We ran N12 on As replacing Se (As<sub>Se</sub>) in a sheet of ScSbSeTe<sub>2</sub> (1 out of 4) and found that its substitution energy E<sub>sub</sub> is 1.6 eV.
When a two-dimensional (2D) nanosheet of Y<sub>2</sub>CBr<sub>2</sub> in No. 166 (1 monolayer) is calculated with optB88-vdW, the ionisation energy is 6.1 eV.
We ran vdW-DF2 on the (10-10) surface of Ir2B3 in P63/mmc (8.0 Å film) and found that its calculated energy gap is 0.0 eV.
We ran HISS on a neutral Sn vacancy defect (Vac<sub>Sn</sub>) in La<sub>3</sub>RhPt<sub>2</sub>Sn<sub>3</sub> in No. 157 (supercell of 27 atoms) and found that its D(E) averaged from about 0.4 eV below to about 0.4 eV above E<sub>F</sub> is 0.354 states/eV per atom.
We ran BEEF-vdW on SnSi3Se8 in C2 and found that its E<sub>form</sub> is -0.4 eV/atom.
When CuNO<sub>3</sub> in No. 167 is calculated with DFT (PBEsol), the optical absorption threshold at 10 per micron is 0.782 eV, the reflectance (589 nm) is 53.54 %, the index of refraction at 589 nm is 1.334, the 589 nm extinction coefficient is 2.457, the index of refraction at 193 nm is 1.500 and the 193 nm extinction coefficient is 0.671.
We ran HSE06 hybrid DFT on the (010) Co<sub>4</sub>Ni surface in No. 71 (film 7.0 angstroms in thickness) and found that its calculated energy gap is 0.0 eV.
We ran HSE06 hybrid DFT on the (110) surface of MgY2Au in P4/mmm (10.4 Å film) and found that its D(E) averaged from about 0.2 eV below to about 0.2 eV above E<sub>F</sub> is 0.636 states/eV per atom.
When Pb substituting for Si in Sr2RhCoSi2 in P-4m2 (25% Pb) is calculated with TASK, the D(E) averaged from about 0.4 eV below to about 0.4 eV above E<sub>F</sub> is 0.528 states/eV per atom.
We ran r2SCAN meta-GGA on neutral antisite Fe on the Hf sublattice (Fe<sub>Hf</sub>) (site 1 of 2) in Hf<sub>3</sub>FePt<sub>12</sub> in No. 123 (32-atom supercell, elemental reference states) and found that its formation energy E<sub>f</sub> is 3.5 eV.
We ran r2SCAN meta-GGA on the (100) In<sub>4</sub>GeS<sub>3</sub> surface in No. 59 (film 11.1 angstroms in thickness) and found that its D(E) averaged from about 0.2 eV below to about 0.2 eV above E<sub>F</sub> is 0.271 states/eV per atom.
When PtAu<sub>4</sub>Ag in No. 36 is calculated with DFT (PBEsol), the D(E) averaged from about 0.4 eV below to about 0.4 eV above E<sub>F</sub> is 0.359 states/eV per atom.
We ran r2SCAN meta-GGA on Lu<sub>2</sub>ZrO<sub>5</sub> in No. 63 and found that its harmonic mean of the directional hole effective masses is 1.685 m_e.
We ran HSE06 hybrid DFT on RbMgMnCl<sub>6</sub> in No. 5 and found that its average volume per atom is 29 Å3/atom.
We ran r2SCAN meta-GGA on H replacing O (H<sub>O</sub>) (site 2 of 2) in ScInO<sub>3</sub> in No. 146 (1 out of 24) and found that its total spin moment per cell is 1 μ_B and its maximum local spin moment is 0.169 μ_B.
We ran DFT-LDA on Ti<sub>10</sub>VSb<sub>5</sub> in No. 5 and found that its D(E) averaged from about 0.4 eV below to about 0.4 eV above E<sub>F</sub> is 1.064 states/eV per atom.
We ran r2SCAN+SOC on NbGe2 in P3212 and found that its D(E) averaged from about 0.4 eV below to about 0.4 eV above E<sub>F</sub> is 0.332 states/eV per atom.
When A15 Nb3Ga in Pm-3n is calculated with DFT (PBEsol), the E<sub>form</sub> is -0.2 eV/atom.
When the (100) SnHgS<sub>2</sub> surface in No. 2 (film 11.2 angstroms in thickness) is calculated with DFT-LDA, the D(E) averaged from about 0.2 eV below to about 0.2 eV above E<sub>F</sub> is 0.356 states/eV per atom.
When a neutral Ir vacancy defect (Vac<sub>Ir</sub>) in ScIr<sub>2</sub>In in No. 123 (32-atom supercell, elemental reference states) is calculated with r2SCAN+SOC, the formation energy E<sub>f</sub> is 1.3 eV.
When the (110) CsBr<sub>2</sub> surface in No. 139 (film 13.8 angstroms in thickness) is calculated with HSE06 hybrid DFT, the ionisation energy is 6.3 eV.
When In replacing Si (In<sub>Si</sub>) in Hf<sub>4</sub>SiN<sub>2</sub> in No. 63 (1 out of 4) is calculated with r2SCAN+SOC (remark: doubtful: it includes the strain energy of another functional's geometry), the substitution energy E<sub>sub</sub> is 2.0 eV.
When HgZn<sub>4</sub>Se<sub>4</sub>Te in No. 8 is calculated with DFT (PBEsol), the lattice parameter along the a axis is 7.086 Å, the unit-cell parameter b is 4.094 Å, the c-axis lattice parameter is 17.15 Å, the crystal density is 6.104 g/cm3, the average nearest-neighbor distance is 2.485 Å and the average nearest-neighbor distance around Se (CN = 4) is 2.482 Å.
When monoclinic Ag<sub>2</sub>CO<sub>3</sub> is calculated with DFT (PBEsol), the lattice parameter along the a axis is 3.141 Å, the unit-cell parameter b is 9.585 Å and the c-axis lattice parameter is 4.948 Å. As measured, it has a = 4.852, b = 9.553, c = 3.255 Å (diffraction structure refinement, on the paper's own axes).
When Hf substituting for Sc (12-fold site) in Sc4O in Pm-3m (1 in 32) is calculated with DFT-LDA (remark: doubtful: it includes the strain energy of another functional's geometry), the substitution energy E<sub>sub</sub> is 0.0 eV.
We ran BEEF-vdW on Cr<sub>3</sub>CN in No. 63 and found that its average volume per atom is 9 Å3/atom.
We ran HSE06 hybrid DFT on a neutral Sn vacancy (site 2 of 2) in SnO2 in Pnma (48-atom cell, O-rich) (remark: doubtful: it includes the strain energy of another functional's geometry) and found that its formation energy E<sub>f</sub> is 7.6 eV.
When a neutral H interstitial (H<sub>i</sub>) in Ti<sub>4</sub>MnSe<sub>8</sub> in No. 119 (supercell of 26 atoms) is calculated with DFT (PBEsol), the maximum atomic displacement in the host lattice is 0.249 Å.
We ran DFT (PBEsol) on neutral antisite Fe on the Co sublattice (Fe<sub>Co</sub>) (site 1 of 2) in FeCo<sub>6</sub>Ge in No. 187 (24-atom supercell, elemental reference states) and found that its formation energy E<sub>f</sub> is 0.0 eV.
When the (11-20) MgO surface in No. 186 (film 8.1 angstroms in thickness) is calculated with revTPSS, the electron affinity is 2.4 eV. As measured, MgO (Fm-3m) has an electron affinity of 1 eV.
We ran N12 on the (101) surface of Ru4CoAl5 in P4/mmm (11.6 Å film) and found that its work function φ is 3.7 eV.
When Sn replacing In (Sn<sub>In</sub>) (site 2 of 2) in La<sub>9</sub>In<sub>3</sub>O<sub>2</sub> in No. 164 (1 out of 6) is calculated with r2SCAN meta-GGA, the substitution energy E<sub>sub</sub> is -0.5 eV.